Simulation summary

- gold, at 2 GPa: DFT (PBEsol) volume 16.8 Å³/atom; vs measured: Au (Fm-3m) at ambient pressure: volume = 16.96 Å³/atom (diffraction)
- ordered HgSe$_{0.5}$Te$_{0.5}$ (space group P3m1), +2% uniaxial strain along [11-20]: SevenNet-0 (machine-learned potential) volume 34.1 Å³/atom